Computed values

At the r2SCAN meta-GGA level, ScTaO4 (I-4m2) shows a mass per unit volume of 6.10 g/cm³, a formation energy with respect to competing phases of 31 meV per atom and a cohesive energy (E_coh) of 7.34 eV atom⁻¹.
According to r2SCAN meta-GGA, the (0001) surface of Ta4C3As2 (P-3m1) has an E_vac − EF of 5.10 eV.
At the r2SCAN meta-GGA level, a (20-1)-oriented Sc2Fe2RuAl surface (C2/m) shows a surface energy σ of 1.94 J/m².
According to r2SCAN meta-GGA, a (211)-oriented LiMgPdSn-type TiFeCoAl surface (no spin) (remark: may be polar) has a surface energy σ of 3.38 J/m².
At the HSE06 hybrid DFT level, ZnBeF4 (P3_121) shows a theoretical lowest direct bandgap of 8.07 eV.
At the HSE06 hybrid DFT level, Na2GeSe3 (Cmc21) shows a theoretical lowest direct bandgap of 2.64 eV and a bandgap calculated with spin–orbit coupling (SOC) of 2.60 eV. In the lab, Na2GeSe3 (P21/c) shows a band gap of 2.6 eV (absorption edge in optical transmission).
According to HSE06 hybrid DFT, zinc-blende MnSe (F-43m) has a magnetization M of 0.00 μB/atom.
At the r2SCAN meta-GGA level, PdZnAl4As4 (I-4) shows a V/N of 22.6 Å³ per atom.
According to r²SCAN+D4, SbTe2 (P-3m1) has an exfoliation energy per unit area of 20.6 meV Å⁻² and an exfoliation energy without dispersion correction of 6.5 meV Å⁻².
According to r²SCAN+rVV10, Na10YSb9Te20 (C2/c) has a magnetization M of 0.00 μB/atom.
At the r2SCAN meta-GGA level, SrCaTi2O6 (Pmc2_1) shows a magnetization M of 0.00 μB/atom.
According to r2SCAN meta-GGA, Sr2Cd2P2Se (R-3m) has a V/N of 25.9 Å³ per atom.